{"compound": "In2Se4Zn", "space_group": "P3m1, trigonal", "method": "sX-LDA", "calculated lowest direct bandgap [eV]": 0.537, "measured": "In2Se4Zn (alloy, I-42m): smallest direct gap = 1.82 eV"}
{"compound": "As2In3P", "space_group": "Cmc2_1, orthorhombic", "method": "GGA-PBEsol", "polycrystalline longitudinal elastic wave velocity vl [km s⁻¹]": 4.210, "isotropic aggregate VS [km s⁻¹]": 2.261, "Debye temperature from elastic constants [K]": 249.8}
{"compound": "Al2BaMgZn2", "space_group": "P-3m1, trigonal", "system": "point defect In_Zn, 1 in 8", "method": "HSE", "density of electronic states g(E) within roughly 0.4 eV on either side of the Fermi level [states/eV per atom]": 0.405}
{"compound": "Cd3MgS3Te", "space_group": "Cm, monoclinic", "system": "neutral point defect V_S (site 4 of 6), 32-atom cell", "method": "HSE", "calculated largest gap near EF [eV]": 1.677, "calculated energy separation between the highest filled and lowest empty states [eV]": 1.677}
{"compound": "SbTe", "space_group": "P-3m1, trigonal", "system": "point defect Sc_Sb (site 1 of 3), 1 in 18", "method": "MN15", "calculated largest gap near EF [eV]": 1.144, "calculated energy separation between the highest filled and lowest empty states [eV]": 1.144}
{"compound": "Mg5Pt2", "space_group": "P-1", "system": "neutral Mg vacancy (next to 8 Mg and 4 Pt), 28-atom cell", "method": "r²SCAN-L", "density of electronic states g(E) within roughly 0.4 eV on either side of the Fermi level [states/eV per atom]": 0.360}
{"compound": "(1 1 1) vacancy-ordered double perovskite Br6Cs2Te surface", "space_group": "Fm-3m, cubic", "system": "18.8 Å film", "method": "GGA-PBEsol", "ionisation energy [eV]": 5.94}
{"compound": "Ir", "system": "(0001) film, about 13 Å thick, with Pt for the outermost Ir", "method": "GGA-PBEsol", "work function Φ [eV]": 5.66}
{"compound": "CaSnP2O8", "space_group": "C2/m", "method": "HSE", "calculated band gap [eV]": 5.51}
{"compound": "(1 0 1) As2SbSn4 surface", "space_group": "I-42m, tetragonal", "system": "5.2 Å film", "method": "HSE12s", "calculated band gap [eV]": 0.00}
{"compound": "Ag2Cu3In", "space_group": "Cm, monoclinic", "method": "optB88-vdW", "remark": "doubtful: it includes the strain energy of another functional's geometry", "heat of formation [eV/atom]": 0.11}
{"compound": "Mo2NbTi", "space_group": "P4/mmm, tetragonal", "system": "point defect Fe_Mo, 1 in 16", "method": "HSEsol", "density of electronic states g(E) within roughly 0.4 eV on either side of the Fermi level [states/eV per atom]": 0.880}
{"compound": "CoPt6Ni5", "space_group": "Cmmm", "system": "(010) surface, 11.4 Å film", "method": "r²SCAN", "work function Φ [eV]": 5.21}
{"compound": "SrLaGe4", "space_group": "I-4m2", "system": "(100) surface, 11.2 Å film", "method": "PET-OMAD-S (machine-learned potential)", "E_surf [J m⁻²]": 0.64}
{"compound": "S2Se6Sn3Ti", "space_group": "P3m1, trigonal", "system": "neutral point defect Se_S (site 2 of 2), 36-atom cell, from the pure elements", "method": "DFT-LDA", "remark": "doubtful: it includes the strain energy of another functional's geometry", "defect formation enthalpy ΔHf [eV]": 0.19}
{"compound": "(0 1 0) CCrMoSi2Y2 surface", "space_group": "Cm, monoclinic", "system": "9.3 Å film", "method": "r²SCAN+rVV10", "density of electronic states g(E) within roughly 0.2 eV on either side of the Fermi level [states/eV per atom]": 0.441}
{"compound": "YScN2", "space_group": "R-3m", "system": "(10-10) surface, 4.8 Å film", "method": "r²SCAN+SOC", "remark": "doubtful: it includes the strain energy of another functional's geometry", "E_surf [J m⁻²]": 3.07}
{"compound": "(1 1 0) Al3Co2Ru surface", "space_group": "P4/mmm, tetragonal", "system": "8.2 Å film", "method": "DFT-LDA", "work function Φ [eV]": 4.89}
{"compound": "TaRh2Al", "space_group": "P4/mmm", "method": "GGA-PBEsol", "second-order elastic constant C13 [GPa]": 172.6, "second-order elastic constant C33 [GPa]": 363.7, "second-order elastic constant C44 [GPa]": 137.0, "ν (Hill average)": 0.287, "polycrystalline longitudinal elastic wave velocity vl [km s⁻¹]": 5.718, "isotropic aggregate VS [km s⁻¹]": 3.125}
{"compound": "AsMgPt", "space_group": "F-43m, cubic", "system": "neutral point defect V_Mg, 48-atom cell, from the pure elements", "method": "mBEEF", "remark": "doubtful: it includes the strain energy of another functional's geometry", "defect formation enthalpy ΔHf [eV]": 1.68}
{"compound": "(0 0 1) C2HfTa surface", "space_group": "P4/nmm, tetragonal", "system": "9.0 Å film", "method": "r²SCAN", "E_surf [J m⁻²]": 1.82}
{"compound": "Ba2In2O5", "space_group": "Pmm2, orthorhombic", "system": "point defect Cd_In (6-fold site), 25% Cd", "method": "r²SCAN+D3(BJ)", "remark": "doubtful", "total magnetization of the cell [μB]": 0.375, "largest on-site spin moment [μB]": 0.083}
{"compound": "YMnNiGe2", "space_group": "I-4m2", "method": "GGA-PBEsol", "B0 [GPa]": 108}
{"compound": "CaCl3Rb", "space_group": "R3c, rhombohedral", "system": "neutral point defect V_Cl, 30-atom cell", "method": "PBEsol+D3", "remark": "doubtful", "total magnetization of the cell [μB]": 0.000, "largest on-site spin moment [μB]": 0.000}
{"compound": "ZrSiO4", "space_group": "I41/amd", "system": "B substituting for Si, 1 in 8", "method": "GGA-PBEsol", "total magnetization of the cell [μB]": 1, "largest on-site spin moment [μB]": 0.159}
{"compound": "K2NiF4-type Ca2O4Si", "method": "HSE", "calculated largest gap near EF [eV]": 6.146, "calculated energy separation between the highest filled and lowest empty states [eV]": 6.146}
{"compound": "FePt2", "space_group": "I4/mmm, tetragonal", "method": "GGA-PBEsol", "density of electronic states g(E) within roughly 0.2 eV on either side of the Fermi level [states/eV per atom]": 0.783, "average electron speed at the Fermi level [10⁵ m/s]": 4.811, "spin polarization ratio near the Fermi energy [%]": -18.42, "largest on-site spin moment [μB]": 2.930, "orbital magnetic moment μL of the most magnetic species [μB]": 0.059}
{"compound": "MoSe3TaTe", "space_group": "Cm, monoclinic", "method": "HSE06+D3(BJ)", "remark": "doubtful: it includes the strain energy of another functional's geometry", "heat of formation [eV/atom]": -0.72}
{"compound": "(1 0 0) InPt2Y2 surface", "space_group": "P4/mbm, tetragonal", "system": "7.7 Å film", "method": "SCAN+rVV10", "remark": "doubtful", "density of electronic states g(E) within roughly 0.2 eV on either side of the Fermi level [states/eV per atom]": 0.639}
{"compound": "(1 1 0) Ga2Ir3La3 surface", "space_group": "Cmcm, orthorhombic", "system": "7.8 Å film", "method": "r²SCAN+D3(BJ)", "work function Φ [eV]": 2.65}
{"compound": "TiSn2TaSe6S2", "space_group": "Pm", "method": "r²SCAN+D3(BJ)", "density of electronic states g(E) within roughly 0.4 eV on either side of the Fermi level [states/eV per atom]": 0.221, "mixing enthalpy with respect to P2/m TiSn2TaS8 and P2/m TiSn2TaSe8 [meV atom⁻¹]": -6.040}
{"compound": "Hf2TaIr", "space_group": "P4/mmm", "method": "SevenNet-l3i5 (machine-learned potential)", "remark": "doubtful: it relaxed to a cell whose proportions differ from the given one's by over 8%", "min. optical phonon freq. at Γ (imag. as negative) [cm^-1]": 84.72}